{"compound": "trigonal Hg2PbCdSe4", "space_group": "P3m1, trigonal", "system": "1/1 superlattice", "method": "GGA-PBE", "CBM effective mass [mₑ]": 0.09}
{"compound": "4H-ZnS", "method": "GGA-PBE", "CBM effective mass [mₑ]": 0.17, "lab value": "ZnS (hexagonal (C6v)): electron mass 0.28 m_e (single crystal)"}
{"compound": "trigonal BiLaTe2F2", "space_group": "P3m1, trigonal", "system": "1/1 superlattice", "method": "rSCAN", "CBM effective mass [mₑ]": 0.28}
{"compound": "orthorhombic Cs2IBr", "space_group": "Pmma, orthorhombic", "system": "2/2 superlattice", "method": "PBE+D3(BJ)", "CBM effective mass [mₑ]": 0.30}
{"compound": "tetragonal MgSrF4", "space_group": "P4/mmm, tetragonal", "method": "PBEsol+D3(BJ)", "CBM effective mass [mₑ]": 0.51}
{"compound": "Zn2SeS", "space_group": "P3m1", "system": "4 + 4 superlattice", "method": "r²SCAN", "CBM effective mass [mₑ]": 0.16}
{"compound": "monoclinic LuCsSeS", "space_group": "P2/m, monoclinic", "system": "1/1 superlattice", "method": "BLYP", "remark": "doubtful", "CBM effective mass [mₑ]": 0.49}
{"compound": "hexagonal SnCsP", "space_group": "P63mc, hexagonal", "method": "r²SCAN", "CBM effective mass [mₑ]": 0.16}
{"compound": "monoclinic SiGeN2O", "space_group": "Cm, monoclinic", "system": "1/1 superlattice", "method": "PBE+D3(BJ)", "CBM effective mass [mₑ]": 0.46}
{"compound": "K2PtSeS", "space_group": "Pmmm", "system": "1 + 1 superlattice", "method": "DFT-LDA", "CBM effective mass [mₑ]": 0.55}
{"compound": "cubic SrTiO3", "space_group": "Pm-3m", "method": "GGA-PBEsol", "CBM effective mass [mₑ]": 0.54, "lab value": "electron mass 1.8 mₑ (roughly, a density-of-states mass, at light doping, below 9 K, from the electronic specific heat, on Nb-doped single crystals)"}
{"compound": "Na2BiSbS3Te", "space_group": "Cm", "system": "3 + 3 superlattice", "method": "GGA-PBE", "CBM effective mass [mₑ]": 0.22}